{"formula": "BeAl2O4", "sg": "Fd-3m", "case": "(310) facet", "xc": "r2SCAN meta-GGA", "remark": "may be polar", "surface energy per unit area [J/m²]": 2.07}
{"formula": "TiVH3", "sg": "R3m", "xc": "r2SCAN meta-GGA", "atomic volume [Å³ per atom]": 7.8}
{"formula": "β-MnO2", "sg": "P42/mnm", "xc": "r2SCAN+U", "energy lowering from the most stable collinear to a non-collinear spin structure [meV per magnetic atom]": 1.1, "energy lowering due to spin noncollinearity with the structure frozen [meV per magnetic atom]": 1.1, "noncoplanar stabilization energy relative to the most stable coplanar or collinear spin configuration [meV per magnetic atom]": 0.0, "energy gain of the lowest magnetic state found (collinear or noncollinear) over the trial's own order [meV per magnetic atom]": 1.1, "angle between the closest noncollinear magnetic moments [degrees]": 72, "net magnetisation per magnetic atom with non-collinear spins allowed [μ_B]": 0.00}
{"formula": "NaAsS2", "sg": "Cc", "xc": "r2SCAN+rVV10", "K0 [GPa]": 23}
{"formula": "Ge3SiO8", "sg": "Cmmm", "xc": "DFT (PBEsol)", "formation energy from the elements [eV atom⁻¹]": -1.99}
{"formula": "LaCoTeO6", "sg": "P312", "case": "temperature: 300", "xc": "r2SCAN meta-GGA", "lattice thermal conductivity along the most conductive direction at 300 K (BTE, r2SCAN) [W/mK]": 9.98, "average LTC at 300 K excluding isotope scattering, from r2SCAN Boltzmann transport calculations [W/mK]": 9.37, "four-phonon contribution to the total scattering rate of heat-carrying phonons at 300 K (BTE, r2SCAN) [%]": 4.2, "mean free path above which phonons carry half of the heat at 300 K (Boltzmann transport, r²SCAN) [nm]": 28.4, "lattice contribution to the thermal conductivity along a at 300 K (Boltzmann transport, r2SCAN functional) [W/mK]": 9.98, "phonon thermal conductivity along b at 300 K from r²SCAN Boltzmann transport calculations [W/mK]": 9.98}
{"formula": "Cu3TiTa3O11", "sg": "C2/c", "xc": "r2SCAN+U", "magnetic moment [μ_B/atom]": 0.00}
{"formula": "BaBi2O", "sg": "P-3m1", "xc": "r2SCAN meta-GGA", "density ρ [g/cm^3]": 7.36, "energy relative to competing phases [meV per atom]": 82, "cohesive energy [eV atom⁻¹]": 3.66, "DOS(EF) [per eV per atom]": 0.09}
{"formula": "CdZnAs2", "sg": "Pca2_1", "xc": "r2SCAN meta-GGA", "shear modulus μ [GPa]": 23, "E [GPa]": 61}
{"formula": "PtIr2O6", "sg": "P4_2/mnm", "xc": "DFT (PBEsol)", "K0 [GPa]": 281}
{"formula": "Cs2TiO3", "sg": "Cmce", "xc": "HSE06 hybrid DFT", "computed minimum vertical gap between the valence and conduction bands [eV]": 5.61, "computed E_gap with SO coupling [eV]": 5.60}
{"formula": "TiGe2", "sg": "Cmcm", "lab value": "TiGe2 (Fddd): volume = 15.97 Å³/atom (diffraction)", "xc": "r2SCAN meta-GGA", "atomic volume [Å³ per atom]": 16.1}
{"formula": "Ru3OsGa4Al4", "sg": "P4mm", "xc": "r2SCAN meta-GGA", "magnetic moment [μ_B/atom]": 0.00}
{"formula": "PbAs2O6", "sg": "P-31m", "xc": "r2SCAN meta-GGA", "formation energy from the elements [eV atom⁻¹]": -1.39}
{"formula": "Sr4PtSb2", "sg": "I-42d", "case": "(112) facet", "xc": "r2SCAN meta-GGA", "surface energy per unit area [J/m²]": 0.57}
{"formula": "gamma-In2Se3", "sg": "P61", "xc": "HSE06 hybrid DFT", "smallest vertical energy difference, up to 5 eV, between the electron band and the next band near the conduction band edge in HSE06 [eV]": 0.57}
{"formula": "Ba4AlVO8", "sg": "Pc", "xc": "r2SCAN meta-GGA", "magnetic moment [μ_B/atom]": 0.00}
{"formula": "CuBeAuSiTe4", "sg": "I-4", "case": "temperature: 600, bands: hse06, carriers: electrons, doping: 19", "xc": "perturbation theory (r2SCAN)", "electronic relative permittivity εel provided to AMSET": 11.6}
{"formula": "In3Se4", "sg": "C2/m", "xc": "r2SCAN+rVV10", "magnetic moment [μ_B/atom]": 0.00}
{"formula": "AgCu2Sc3TeSe5", "sg": "P31m", "case": "(10-10) facet", "xc": "r2SCAN meta-GGA", "surface energy per unit area [J/m²]": 0.40}
{"formula": "PtInGa", "sg": "F-43m", "case": "(110) facet", "xc": "r2SCAN meta-GGA", "surface energy per unit area [J/m²]": 0.97}
{"formula": "AgGaSi2P4", "sg": "I-4", "case": "(100) facet", "xc": "r2SCAN+rVV10", "surface energy per unit area [J/m²]": 1.19}
{"formula": "Ba3Cu2O5", "sg": "Immm", "xc": "Boltzmann equation in the hybrid HSE06", "remark": "without scattering by spins", "κph anisotropy ratio (max/min, 300 K, HSE06-BTE)": 1.42, "lattice thermal conductivity along the least conductive direction at 300 K (BTE, HSE06) [W/mK]": 3.74, "average lattice thermal conductivity at 300 K (HSE06) [W/mK]": 4.47}
{"formula": "Be3SiO5", "sg": "P-1", "xc": "HSE06 hybrid DFT", "computed minimum vertical gap between the valence and conduction bands [eV]": 6.60}